Simulation summary

DFT-HSE06 run on MgCd3Te4 (space group Amm2) finished: calculated VBM–CBM gap = 1.88 eV
GFN1-xTB (tight binding) run on In₅P₄Sb (space group Imm2, no. 44) finished: atomic volume = 27.8 Å3/atom
PBEsol on HSE06 bands + SOC run on ScInAl₂N₄ (space group R3̄m, no. 166), -2.4% (0001) biaxial strain finished: μ_n (directional avg., T = 300 K) = 246.3 cm²/(V s), electron mobility (strain-plane average, 300 K) = 267.3 cm²/(V s), electron mobility μ_⊥ (perpendicular to the strained plane, T = 300 K) = 204.4 cm²/(V s), in-plane averaged hole mobility μ_h (strained plane, T = 300 K) = 75.99 cm²/(V s)
SevenNet-l3i5 (machine-learned potential) run on BaWF₆ (space group Fm3̄m, no. 225), ε = +2% along [001], all other strain components zero finished: wavenumber of the lowest-lying optical phonon at the Brillouin zone centre (negative if imaginary) = 31.09 cm^-1
DFT-PBEsol run on In₄Al₂As₃Sb₃ (space group P3m1, no. 156) finished: wavenumber of the lowest-lying optical phonon at the Brillouin zone centre (negative if imaginary) = 25.02 cm^-1
DFT-PBEsol run on W₂Ta (space group Cmmm, no. 65) finished: wavenumber of the lowest-lying optical phonon at the Brillouin zone centre (negative if imaginary) = 121.4 cm^-1
DFT-r2SCAN run on BaSrZnGe (space group Amm2), on the lattice of BaSrSnGe finished: average nearest-neighbour interatomic distance = 3.021 Å, avg. NN distance at the Zn site (2 neighbors) = 2.579 Å
PET-OMat-S (machine-learned potential) run on Rh5Co (space group P4/mmm), at 6 GPa finished: atomic volume = 13.2 Å3/atom
DFT-r2SCAN run on InGa3As2Sb2 (space group Amm2), at 2 GPa finished: a-axis lattice constant = 4.216 Å, b-axis lattice constant = 8.391 Å, lattice parameter c = 11.93 Å, D_calc = 5.644 g cm⁻³, average nearest-neighbour interatomic distance = 2.528 Å, shortest bond length from Ga to its first coordination sphere = 2.462 Å
DFT-PBEsol run on Mg3SnTe4 (space group P4/mmm) finished: wavenumber of the lowest-lying optical phonon at the Brillouin zone centre (negative if imaginary) = 36.68 cm^-1
TM run on LuSeH (space group P-6m2) (remark: doubtful: the cell isn't fully relaxed) finished: atomic volume = 15.3 Å3/atom
DFT-PBEsol run on Sc₂NiAg (space group P4/mmm, no. 123) finished: ρ_0λ averaged over transport directions = 9.043 10⁻¹⁶ Ω m², (ρλ)_ab = 9.119 10⁻¹⁶ Ω m², ρλ product along [001] = 8.896 10⁻¹⁶ Ω m², VRH Poisson's ratio = 0.338, longitudinal acoustic velocity (polycrystalline average) = 4.957 km/s, polycrystalline shear wave velocity = 2.455 km/s
BEEF-vdW run on PbCdSn2Te4 (space group P2/m) finished: atomic volume = 33.6 Å3/atom
DFT-HSE06 run on La₃RhAl₃Sn₂ (space group P6̄2m, no. 189) (remark: doubtful: it includes the strain energy of another functional's geometry) finished: formation enthalpy = -0.85 eV/atom
DFT-HSE06 run on Zr₃CN (space group R32, no. 155) (remark: doubtful: it includes the strain energy of another functional's geometry) finished: formation enthalpy = -1.13 eV/atom
DFT-r2SCAN run on Ba2AgSi (space group R3m) finished: atomic volume = 41.4 Å3/atom
rSCAN run on Ba₂CN₂BrCl (space group Cm, no. 8) finished: calculated VBM–CBM gap = 4.24 eV
DFT-PBEsol run on Sr₃Hf₂PbO₉ (space group P3̄m1, no. 164) (remark: doubtful) finished: m_h* (harmonic average over directions) = 1.219 mₑ
optB88-vdW run on MnP-type tungsten monophosphide (space group Pnma, no. 62) finished: D(E) averaged from about 0.2 eV below to about 0.2 eV above E_F = 0.433 states/eV per atom
DFT-r2SCAN run on Sc₄TiNbIn₆ (space group I4/mmm, no. 139) finished: formation enthalpy = -0.42 eV/atom
r2SCAN+D3(BJ)-ATM run on RbLiBr₂ (space group Immm, no. 71), external pressure of 4.5 GPa finished: atomic volume = 26.1 Å3/atom [measured: RbLiBr2 (Cmcm) at ambient pressure: volume 31.56 Å³/atom (diffraction)]
PET-OMat-S (machine-learned potential) run on Pb₂HgSnSe₄ (space group R3̄m, no. 166) finished: atomic volume = 28.0 Å3/atom
DFT (LDA) run on Heusler FeCo₂Ge (space group Fm3̄m, no. 225) finished: atomic volume = 10.9 Å3/atom
DFT-HSE06 run on CuHg₂GaS₄ (space group I4̄2m, no. 121) finished: effective mass of electrons = 0.12 mₑ